* SrCuYS3 [No. 63]: DFT-PBEsol (remark: without LO-TO splitting) highest Γ-point phonon frequency 304 cm^-1
* GaAl3P2As2 [No. 38], at a pressure of 6 GPa: DFT-PBEsol (remark: without LO-TO splitting) highest Γ-point phonon frequency 458 cm^-1
* MgIn2Se4 (magnesium indium selenide) [No. 121], +1.6% biaxial strain parallel to (110), zero out-of-plane strain: DFT-PBEsol (remark: without LO-TO splitting) highest Γ-point phonon frequency 272 cm^-1
* RbK2ReO4 [I-4], +1.6% biaxial strain in the (001) plane: DFT-PBEsol (remark: without LO-TO splitting) highest Γ-point phonon frequency 845 cm^-1
* kesterite copper zinc tin sulfide, uniaxially strained by +1% along [001]: DFT-PBEsol (remark: without LO-TO splitting) highest Γ-point phonon frequency 338 cm^-1 [experiment: unstrained Cu2ZnSnS4 (I-4): highest zone-centre phonon 352 cm⁻¹ (single crystal, polarised Raman scattering)]
* B1 aluminum nitride, biaxially strained by -2.4% in the (001) plane: r2SCAN+D3(BJ)-ATM (remark: without LO-TO splitting) highest Γ-point phonon frequency 577 cm^-1 [experiment: AlN (F-43m): highest zone-centre phonon 646 cm⁻¹ (film, infrared spectroscopic ellipsometry)]
* CaLaIrCu [No. 156]: DFT-HSE06 (remark: without LO-TO splitting) highest Γ-point phonon frequency 197 cm^-1
* Co2RhNi3Mg6 [Immm], +1% biaxial strain in the (001) plane: DFT-r2SCAN (remark: without LO-TO splitting) highest Γ-point phonon frequency 339 cm^-1
* chalcopyrite CdGeP2 [I-42d]: PET-MAD-S 1.6 (machine-learned potential) (remark: without LO-TO splitting) highest Γ-point phonon frequency 374 cm^-1
* MgPtIn [F-43m]: optPBE-vdW (remark: without LO-TO splitting) highest Γ-point phonon frequency 219 cm^-1
* RuIn3 [No. 136], +3.6% [001]/[110] shear strain: DFT-PBEsol (remark: without LO-TO splitting) highest Γ-point phonon frequency 250 cm^-1
* BeCd2STe2 [I-4m2]: DFT-PBEsol (remark: without LO-TO splitting) highest Γ-point phonon frequency 458 cm^-1
* HfZrSnS6 [No. 146], at a pressure of 0.5 GPa: HSE06+D3(BJ) (remark: without LO-TO splitting) highest Γ-point phonon frequency 347 cm^-1
* KNbCl6 (potassium hexachloroniobate(V)) [No. 148], at a pressure of 8 GPa: GAM (remark: without LO-TO splitting) highest Γ-point phonon frequency 387 cm^-1
* ZrSnPtS6 [No. 156], +1.5% [1-100]/[0001] shear strain: HSE06+D3(BJ) (remark: without LO-TO splitting) highest Γ-point phonon frequency 384 cm^-1
* SnGeO4 [No. 119], biaxially strained by +2% in the (001) plane: DFT-PBEsol (remark: without LO-TO splitting) highest Γ-point phonon frequency 736 cm^-1
* Pd3Si2 [No. 166], biaxially strained by -1.2% in the (0001) plane: DFT-PBEsol (remark: without LO-TO splitting) highest Γ-point phonon frequency 392 cm^-1
* MnInNO [No. 26]: DFT-r2SCAN (remark: not the ground state; without LO-TO splitting) highest Γ-point phonon frequency 556 cm^-1
* MgSb2 [Pna21]: DFT-PBEsol (remark: without LO-TO splitting) highest Γ-point phonon frequency 267 cm^-1
* Ta2Nb3N5 [No. 187]: PET-OMat-S (machine-learned potential) (remark: without LO-TO splitting) highest Γ-point phonon frequency 646 cm^-1
* HfTiNbAu [No. 99]: PET-OMat-S (machine-learned potential) (remark: without LO-TO splitting) highest Γ-point phonon frequency 243 cm^-1
* Mg3WAs3 [No. 63]: DFT-PBEsol (remark: without LO-TO splitting) highest Γ-point phonon frequency 309 cm^-1
* LaBiO4 [No. 15]: DFT-r2SCAN (remark: without LO-TO splitting) highest Γ-point phonon frequency 625 cm^-1
* SnGe5 [No. 44], +4.5% biaxial strain parallel to (010), zero out-of-plane strain: DFT-PBEsol (remark: without LO-TO splitting) highest Γ-point phonon frequency 246 cm^-1